Calculated properties

Within rev-vdW-DF2, Ge2SSe (Pmn21) is found to have an average volume per atom of 22.2 Å³ per atom.
Within r²SCAN, Hf3C2N (C2/m) (+1.5% biaxial strain in the (010) plane) is found to have a density of states within about 0.4 eV of the Fermi energy of 0.180 states/eV per atom, a strain-induced change in total energy of 9.892 meV atom⁻¹ and a mean in-plane normal stress in the tension-positive convention of 8.675 GPa.
Within GGA-PBEsol, O6Pb2SnTi (P4mm) (P = 3 GPa) is found to have a volume change of -2.085 %.
Within HSE06@PBE, ordered KBr0.5I0.5 (P4/mmm) (shear strain of +4.5% between the [100] and [001] directions) is found to have a computed band-gap energy of 4.00 eV.
Within GGA-PBEsol, Ga2InN3 (I-4m2) ((001)-plane biaxial strain: +2%) (remark: without LO-TO splitting) is found to have an ω_max(Γ) of 618 1/cm.
Within DFT-LDA, 6H-SZn is found to have a computed band-gap energy of 2.15 eV. In the lab, it shows a band gap of 3.84 eV (6H).
MgZn2O3 (P3m1) was studied in revPBE (remark: doubtful: it includes the strain energy of another functional's geometry), where its formation energy equals -1.67 eV atom⁻¹.
Within GGA-PBEsol, trirutile F6Li2Ti is found to have a computed E_g^dir of 4.505 eV.
Within PBE+D3(BJ), Cd2MgO6Zn3 (P3m1) ((0001)-plane biaxial strain: +1%) (remark: doubtful: the gap is so narrow that the bands may be inverted) is found to have a hole eff. mass (directional harmonic avg.) of 0.494 mₑ.
AgBaGeLiSe4 (I-4) (+2% axial strain in the [001] direction) was studied in GGA-PBEsol (remark: without LO-TO splitting), where its ω_max(Γ) equals 323 1/cm.
wurtzite GaN (P63mc) was studied in GFN1-xTB (tight binding), where its average volume per atom equals 13.0 Å³ per atom. Experiment gives it a volume of 11.52 Å³/atom (diffraction).
Within PBE0@PBE, double perovskite AgCl6Rb2Sb ((111)-plane biaxial strain: +1.2%) is found to have a computed band-gap energy of 2.91 eV.
Within vdW-DF-cx, Ga6In2Se5Te3 (P3m1) (P = 0.5 GPa) (remark: doubtful: the gap is so narrow that the bands may be inverted) is found to have an electron effective mass m* of 0.06 mₑ.
CsCu2I3 (Cmcm) was studied in GGA-PBEsol, where its formation energy equals -0.78 eV atom⁻¹.
Within SevenNet-0 (machine-learned potential), AlFe2Si (Fm-3m) is found to have a formation energy of -0.52 eV atom⁻¹.
PtS4Sn (P3m1) ((0001)-plane biaxial strain: +1.6%) was studied in PBE+D3(BJ), where its lowest Γ-point phonon frequency excluding acoustic modes (imaginary reported as negative) equals 30.25 1/cm, its ε_∞ (isotropic average) equals 11.45 and its orientationally averaged refractive index in the long-wavelength limit equals 3.383.
A freestanding sheet of Sb2SnTe4 was studied in GGA-PBE, where its VBM depth below vacuum equals 5.00 eV.
Within PBE+U, MnNb6O18Tl2 (P-3m1) is found to have a largest on-site spin moment of 3.000 μ_B.
GaLiSe2 (Ama2) was studied in optB86b-vdW (remark: doubtful: it includes the strain energy of another functional's geometry), where its formation energy equals -0.85 eV atom⁻¹.
Within MACE-MPA-0 (machine-learned potential), Co3PtSi4 (R3) is found to have a lowest Γ-point phonon frequency excluding acoustic modes (imaginary reported as negative) of 102.5 1/cm.
Within r²SCAN, HfLi8O6 (R-3) (P = 2.5 GPa) is found to have a lattice parameter a of 5.398 Å, a length of lattice vector c of 15.22 Å, a volumetric mass density of 4.281 g/cm3, an average nearest-neighbor distance of 1.911 Å and an average nearest-neighbor distance at the 6-coordinate Hf site of 2.086 Å.
Within GGA-PBE, CuGaS2 (P3m1) ((0001)-plane biaxial strain: -3%) (remark: doubtful) is found to have a density of states within about 0.2 eV of the Fermi energy of 0.080 states/eV per atom.
Ag3In3SnSb (Pm) was studied in PET-OMAD-S (machine-learned potential), where its average volume per atom equals 22.8 Å³ per atom.
ordered Sc0.5In0.5N (Cm) (-1.5% axial strain in the [010] direction) was studied in PET-MAD-S 1.6+D3(BJ) (machine-learned potential), where its average volume per atom equals 11.7 Å³ per atom.
Within GGA-PBE, NaVO2 (C2/m) (on the lattice of NaCrO2) is found to have a computed band-gap energy of 0.00 eV.
Within PET-OMat-S (machine-learned potential), hexagonal B2Hf (-1.5% axial strain in the [0001] direction) is found to have an average volume per atom of 9.9 Å³ per atom. In the lab, unstrained B2Hf (P6/mmm) shows a volume of 9.90 Å³/atom (diffraction).
L12 Ni3Si was studied in SevenNet-l3i5 (machine-learned potential), where its longitudinal wave speed c_L in a polycrystal equals 6.302 km/s, its transverse elastic wave velocity in the polycrystal equals 3.159 km/s and its Debye temperature from elastic wave velocities equals 478.9 K.
BaCaO6Ti2 (Fm-3m) ((111)-plane biaxial strain: +0.75%) was studied in GGA-PBEsol (remark: doubtful: the result may have an error that comes from the set-up or the analysis), where its electron effective mass m* equals 0.56 mₑ.
Within DFT-LDA, PtSe6Sn2 (P-3m1) (+1.2% axial strain in the [11-20] direction) is found to have an average volume per atom of 23.1 Å³ per atom.
Within LAK, MnO6Sr2Ti (P4/mmm) (+1% axial strain in the [100] direction) (remark: not the ground state; doubtful) is found to have a density of states within about 0.2 eV of the Fermi energy of 0.025 states/eV per atom and a spin polarisation of the electronic states near the Fermi level of -31.10 %.
Cu4In3Sn (Pmm2) was studied in GGA-PBE, where its density of states within about 0.2 eV of the Fermi energy equals 0.330 states/eV per atom.
body-centered cubic Ag was studied in SevenNet-0 (machine-learned potential), where its ΔE vs. HCP equals 28.62 meV atom⁻¹.